Calculated properties

In2AsSb [P3m1] by DFT (PBE) => mean atomic volume 33.1 A^3/atom
lead sulphite (PbSO3) [P21/m] by PET-OMat-S (machine-learned potential) => mean atomic volume 15.4 A^3/atom [measured: volume = 14.77 Å³/atom (diffraction)]
InScTe3 [Cm] by PBE+D3(BJ) => mean atomic volume 29.8 A^3/atom
Ni3Cu3Se5S [P3m1] by r2SCAN meta-GGA => mean atomic volume 18.0 A^3/atom
phenacite-type trigermanium tetranitride by CHGNet 0.3.0+D3(BJ) (machine-learned potential) => mean atomic volume 12.5 A^3/atom
Ni2PtMnMo4 [P4/mmm] by PET-OMat-S (machine-learned potential) => mean atomic volume 13.7 A^3/atom
c-boron monophosphide by r2SCAN meta-GGA => mean atomic volume 11.7 A^3/atom [measured: volume = 11.77 Å³/atom (diffraction)]
α-cristobalite silicon(IV) oxide [P43212] by MACE-MPA-0 (machine-learned potential) => mean atomic volume 15.5 A^3/atom [measured: volume = 14.27 Å³/atom (296 K, diffraction)]
Sn3C5 [P-43m] by PET-MAD-S 1.6 (machine-learned potential) => mean atomic volume 12.9 A^3/atom
ZrO2 [P42/nmc] by r2SCAN meta-GGA => mean atomic volume 11.3 A^3/atom [measured: volume = 11.16 Å³/atom (diffraction)]
NaMnFeAs2 [Cmme] by DFT (PBEsol) => mean atomic volume 17.1 A^3/atom
Rh2NiS4 [Fd-3m] by DFT (PBE) => mean atomic volume 16.4 A^3/atom